spinel CoGa2O4; GGA-PBEsol; largest spin moment on one atom 2.445 μB
LuTiSO6 (P312); GGA-PBE; formation energy -2.19 eV/atom
BaLi4La (F-43m); PET-MAD-S 1.6 (machine-learned potential); lowest optical phonon at the zone centre (negative if imaginary) 70.70 cm⁻¹
In5GaTe4Se2, two-dimensional crystal; GGA-PBEsol; electron affinity 3.95 eV
CaBi2O4 (Imma); CHGNet 0.3.0 (machine-learned potential); volume 17.3 Å³/atom
Ti2AuCu (P4mm); LDA; density of states within about 0.2 eV of the Fermi level 0.545 states/eV per atom; mean Fermi velocity 4.027 10⁵ m/s
Ag2Hg (P6/mmm); PET-OMAD-S (machine-learned potential); formation energy 0.08 eV/atom
14H-SiC, -1.6% strain applied along the [11-20] axis; PET-MAD-S 1.6 (machine-learned potential); volume 10.2 Å³/atom; vs expt.: unstrained SiC (P3m1): volume = 10.35 Å³/atom (diffraction)
In3Sn (Cm); GGA-PBEsol; mean distance from the In site to its 7 nearest neighbours 3.089 Å
Li2PbHfSe4 (Pmm2); GW (G₀W₀@PBE); theoretical smallest direct gap 1.304 eV
NbWS4, two-dimensional crystal, in-plane ε_xx = ε_yy = +4%; GGA-PBEsol; work function 6.05 eV
BC2P (P2221), -3.6% uniaxial strain along [100], other dimensions held; GLLB-SC; theoretical band gap 1.20 eV
Ca3PCl3 perovskite, +3.6% shear deformation between [110] and [001]; PBE+D3; energy relative to the unstrained cell 2.162 meV/atom; shear stress 0.744 GPa
TiWCN (R3m); r²SCAN (remark: doubtful: it includes the strain energy of another functional's geometry); formation energy -0.80 eV/atom
Li2HfMoO6 (R3); GGA-PBE (remark: doubtful); mean electron effective mass 2.62 m_e
AuNiB (Pmn21); WC; lowest optical phonon at the zone centre (negative if imaginary) 80.59 cm⁻¹
LaBi2FeO6 (R3), at 5 GPa; r²SCAN; largest spin moment on one atom 4.075 μB
Mg2GeO4 (P-3m1), -0.5% (0001) biaxial strain; rigid-ion Morse (force field); volume 11.3 Å³/atom; vs expt.: unstrained Mg2GeO4 (Fd-3m): volume = 10.01 Å³/atom (diffraction)
BiVS4 (P2/m), +2% (100) biaxial strain; LDA (remark: doubtful); largest spin moment on one atom 0.003 μB
C5SiN8 (R-3m); MACE-MPA-0+D3(BJ) (machine-learned potential); formation energy 0.79 eV/atom
TaW3S8 (Pmm2); r2SCAN+D3(BJ); lattice constant a 3.210 Å; lattice constant b 12.26 Å; lattice constant c 5.565 Å; density 7.495 g/cm³; mean distance to the nearest neighbour 2.413 Å; shortest distance from S to its first shell of neighbours 2.407 Å
BiSbTe3 (R3m); CHGNet 0.3.0+D3(BJ) (machine-learned potential); volume 32.5 Å³/atom
Tl3AsS3 (R3m), +1% (11-20) biaxial strain; PET-OMat-S (machine-learned potential); volume 29.6 Å³/atom; vs expt.: unstrained Tl3AsS3 (R3m): volume = 26.41 Å³/atom (diffraction)
YSc2InN4 (Pmmm), +1% biaxial strain in the (100) plane; GGA-PBEsol; volume 12.6 Å³/atom
NdNi6Ge6 (Cmcm); GGA-PBE; formation energy -0.37 eV/atom
FeNiB2 (P2_1/m), +1.5% strain applied along the [100] axis; r²SCAN; density of states within about 0.2 eV of the Fermi level 0.309 states/eV per atom
Mn3CoN (R3m); GGA-PBE (remark: doubtful); density of states within about 0.2 eV of the Fermi level 1.427 states/eV per atom
GaB5N3As3 (P-6m2); rev-vdW-DF2 (remark: doubtful); formation energy 0.50 eV/atom
L12 LuAl3 (Pm-3m), +1% (001) biaxial strain; r²SCAN; volume 18.4 Å³/atom
alpha-Fe, +1.2% strain applied along the [001] axis; LAK; density of states within about 0.2 eV of the Fermi level 0.594 states/eV per atom; mean Fermi velocity 5.153 10⁵ m/s; spin polarisation near the Fermi level -65.39 %; largest spin moment on one atom 2.664 μB; vs expt.: unstrained Fe (bcc, Im-3m): ordered moment = 2.22 μB (for Fe, polarised neutron diffraction)
B2 NbRu; GGA-PBEsol; volume 15.6 Å³/atom; vs expt.: volume = 16.14 Å³/atom (diffraction)
SnSi2 (Imm2); r²SCAN; lowest optical phonon at the zone centre (negative if imaginary) 75.59 cm⁻¹